[SevenNet-0 (machine-learned potential)] Fe3NiB4 (Pm) (remark: without LO-TO splitting): highest Γ-point phonon frequency = 707 cm⁻¹
[DFT-r2SCAN] Sr2RuTaO6 (P4/mmm): a = 4.004 Å, unit-cell parameter c = 7.981 Å, density ρ = 7.179 g/cm³, average nearest-neighbor distance ⟨d_NN⟩ = 2.119 Å, minimum first-shell distance around Sr = 2.671 Å, distance from Sr to its farthest first-shell neighbor = 2.991 Å
[RPBE] tetragonal CaAl2TiO6 (#121): ΔE_f = -2.63 eV per atom
[DFT-r2SCAN] GeSe2, 2D sheet: a = 3.605 Å, average nearest-neighbor distance ⟨d_NN⟩ = 2.559 Å, vertical height h between the lowest and highest atoms = 2.977 Å, minimum first-shell distance around Se = 2.559 Å, distance from Se to its farthest first-shell neighbor = 2.559 Å
[DFT (LDA)] monoclinic W6C5 (#12), ε_[100] = +1%, uniaxial: distance from W to its farthest first-shell neighbor = 2.279 Å, mean transverse strain ε_trans = -0.272 %
[MACE-MPA-0 (machine-learned potential)] trigonal CuZnO2 (#156): lowest zone-centre optic mode frequency (negative when imaginary) = 67.94 cm⁻¹
[DFT-PBEsol] ordered W0.5Mo0.5Te2, 2D sheet, ε_biax = +1% in plane: lowest zone-centre optic mode frequency (negative when imaginary) = 71.96 cm⁻¹
[DFT-r2SCAN] orthorhombic BiOBr (#62), under biaxial strain of +2.25% in the (001) plane: cell volume per atom = 23.2 Å^3/atom [measured: unstrained BiOBr (P4/nmm): volume 20.64 Å³/atom (diffraction)]
[DFT-PBE] rhombohedral PbSnSTe (#160) (remark: doubtful: the gap is so narrow that the bands may be inverted): direction-averaged hole mass m_h (harmonic mean) = 0.106 mₑ
[DFT-PBEsol] B2 LaMg (#221): cell volume per atom = 29.8 Å^3/atom [measured: volume 31.17 Å³/atom (diffraction)]
[DFT-PBE] SnSi3Ge4 (P3m1), -1% biaxial strain in the (11-20) plane: density of electronic states g(E) within roughly 0.2 eV on either side of the Fermi level = 0.027 states/eV per atom
[DFT (LDA)] Sc2CO (P-6m2): density ρ = 3.680 g/cm³, average nearest-neighbor distance ⟨d_NN⟩ = 2.152 Å, a = 3.727 Å, unit-cell parameter c = 4.424 Å, average nearest-neighbor distance at the 5-coordinate Sc site = 2.176 Å
[PET-MAD-S 1.6 (machine-learned potential)] cubic BaTiO3 (Pm-3m), +1% uniaxial strain along [110]: strain energy = 1.128 meV/atom, longitudinal stress in uniaxial tension (+) or compression (−) = 2.809 GPa
[r²SCAN+rVV10] trigonal Ge2InSbTe5 (#164), ordering with P-3m1 symmetry, 0% of pairs unlike: density of electronic states g(E) within roughly 0.4 eV on either side of the Fermi level = 0.196 states/eV per atom
[LAK] hexagonal InB2Sb3 (#187): density of electronic states g(E) within roughly 0.4 eV on either side of the Fermi level = 0.312 states/eV per atom
[GFN1-xTB (tight binding)] monoclinic ordered Ga1.5Al0.5O3 (#8), ε_[010] = +1%, uniaxial: cell volume per atom = 11.1 Å^3/atom
[DFT-PBEsol] Na2TlAlCl6 (P4/mmm): a = 5.390 Å, unit-cell parameter c = 10.26 Å, density ρ = 2.729 g/cm³, average nearest-neighbor distance ⟨d_NN⟩ = 2.654 Å
[DFT-PBEsol] orthorhombic ordered Ta0.5Nb0.5O2 (#65), external pressure of 6 GPa: cell volume per atom = 11.4 Å^3/atom
[PET-OMat-S (machine-learned potential)] tetragonal PbGe4Se5 (#139): cell volume per atom = 24.8 Å^3/atom
[B3PW91] hexagonal HgS (#186), under biaxial strain of +1.5% in the (0001) plane: computed band gap = 0.00 eV [measured: unstrained HgS (red HgS, P3121): band gap 2.1 eV]
[SevenNet-l3i5 (machine-learned potential)] trigonal In2Ga3AlSb6 (#156): Voigt–Reuss–Hill shear modulus = 15.28 GPa, E_Hill = 39.60 GPa, C11 = 55.94 GPa, C12 = 22.63 GPa, C13 = 19.34 GPa, C33 = 56.22 GPa
[DFT-PBEsol] cubic Ca3Pb (#221), ε_[001] = -1.6%, uniaxial: density ρ = 4.402 g/cm³, average nearest-neighbor distance ⟨d_NN⟩ = 3.510 Å, minimum first-shell distance around Pb = 3.510 Å, distance from Pb to its farthest first-shell neighbor = 3.546 Å, mean transverse strain ε_trans = 0.440 %
[DFT-PBE] MoC (P63mc) (remark: doubtful: it includes the strain energy of another functional's geometry): ΔE_f = 0.12 eV per atom [measured: MoC (phase not stated): formation enthalpy -8.368 kJ/mol (298 K)]
[PET-OMat-S (machine-learned potential)] C15 HfZn2 (Fd-3m): ΔE_f = -0.22 eV per atom